Simulation summary

Q: What does HSE06+D3(BJ) give for TiTeSe₂ (Pm) (+1.2% uniaxial strain along [100])?
A: The calculated VBM–CBM gap is 0.0 eV.

Task: estimate the mTASK result for HgMg3S3Te (R3m).
Answer: calculated VBM–CBM gap 1.7 eV

Task: estimate the LDA result for V₂GaSi (P6₃/mmc).
Answer: calculated VBM–CBM gap 0.0 eV

Q: What does SCAN+rVV10 give for SnPt₃S₄Se₄ (P3m1) (at 0.5 GPa) (remark: doubtful: the gap is so narrow that the bands may be crossed or inverted)?
A: The calculated VBM–CBM gap is 0.1 eV.

Q: What does evGW0@r2SCAN give for Bi2Sb4SeTe8 (Cm) (+3.6% biaxial strain in the (001) plane)?
A: The calculated VBM–CBM gap is 0.3 eV.

Task: estimate the r2SCAN result for FeTi₂Ga₂ (P4/mbm) (-3% biaxial strain in the (001) plane).
Answer: calculated VBM–CBM gap 0.0 eV

Q: What does HSE06 give for Sr₂ScBiSn₂O₉ (Cmmm)?
A: The calculated VBM–CBM gap is 3.4 eV.

Q: What does HSE06 give for CrSeBr (C2/m) (on the lattice of CrTeBr)?
A: The calculated VBM–CBM gap is 1.8 eV.

Task: estimate the r2SCAN result for Rh₂CoPb (I4/mmm) (+3% shear strain between [001] and [100]).
Answer: calculated VBM–CBM gap 0.0 eV

Q: What does rSCAN give for YNiAu₄ (F-43m)?
A: The calculated VBM–CBM gap is 0.0 eV.

Q: What does HSE03 give for Cu₄Sb₆N₁₂O (I-43m)?
A: The calculated VBM–CBM gap is 0.0 eV.

Q: What does r2SCAN-L give for B₄N₂PSb (Cm) (-1% biaxial strain in the (100) plane)?
A: The calculated VBM–CBM gap is 0.0 eV.

Task: estimate the TASK result for CsRbK₂Ca₄Bi₄ (I4mm) (on the lattice of CsRbK2Ca4Sb4).
Answer: calculated VBM–CBM gap 2.8 eV

Q: What does HSE06+D3(BJ) give for W₂SeTe₃ (Pm)?
A: The calculated VBM–CBM gap is 0.0 eV.

Q: What does HSE06 give for Ga₃B₂As₄Sb (Cm) (on the lattice of In3B2As4Sb)?
A: The calculated VBM–CBM gap is 0.7 eV.

Q: What does PBE0@PBE give for hexagonal La₂O₃ (P-3m1) (+1% uniaxial strain along [11-20])?
A: The calculated VBM–CBM gap is 6.4 eV.
Measurements on unstrained La2O3 (P-3m1) find a band gap of 6.0 eV (indirect, approximate).

Task: estimate the HSE06 result for Sn5Se2Te3 (Immm).
Answer: calculated VBM–CBM gap 0.0 eV

Q: What does HSE06 give for Co₂Pt₄AuCu (P4mm) (-1.5% biaxial strain in the (110) plane)?
A: The calculated VBM–CBM gap is 0.0 eV.

Task: estimate the HSE06 result for In3Ga2P2As3 (Imm2) (-2.4% biaxial strain in the (010) plane).
Answer: calculated VBM–CBM gap 1.1 eV

Q: What does B3PW91 give for Hf3SnS7Se (P3m1)?
A: The calculated VBM–CBM gap is 1.6 eV.

Q: What does LDA give for NbTi₃P₂ (I4mm)?
A: The calculated VBM–CBM gap is 0.0 eV.

Q: What does evGW@r2SCAN give for C₈H₆Se₂ (P2₁/c)?
A: The calculated VBM–CBM gap is 4.5 eV.

Task: estimate the rSCAN result for InAlPSb (P-4m2).
Answer: calculated VBM–CBM gap 0.5 eV

Q: What does r2SCAN give for Co₃Ni₂Cu (P4mm)?
A: The calculated VBM–CBM gap is 0.0 eV.

Task: estimate the PBEsol+DMFT result for SrPdFeAs2 (F222) (+2.4% uniaxial strain along [001]).
Answer: calculated VBM–CBM gap 0.0 eV

Q: What does HSE06 give for Ti5Al2C3 (R-3m) (+2% biaxial strain in the (11-20) plane, other dimensions held)?
A: The calculated VBM–CBM gap is 0.0 eV.

Q: What does PBEsol give for Sr3WO6 (C2/m) (-1% biaxial strain in the (010) plane)?
A: The calculated VBM–CBM gap is 2.9 eV.

Task: estimate the PBEsol result for BaLi₂GeS₄ (I-42m).
Answer: calculated VBM–CBM gap 2.0 eV
In the lab, it shows a band gap of 3.66 eV (powder).

Q: What does HSE03 give for Ba₂Ga₃Al₄Ge (P-4m2) (+4.5% biaxial strain in the (001) plane, other dimensions held)?
A: The calculated VBM–CBM gap is 0.0 eV.

Task: estimate the LDA result for Li4HF3 (Pm-3m) (-1.5% uniaxial strain along [111]).
Answer: calculated VBM–CBM gap 7.0 eV

Task: estimate the HSEsol result for Au₅Ag (P-62m).
Answer: calculated VBM–CBM gap 0.0 eV

Q: What does SCAN0 give for KNaNb₂O₆ (Amm2)?
A: The calculated VBM–CBM gap is 4.6 eV.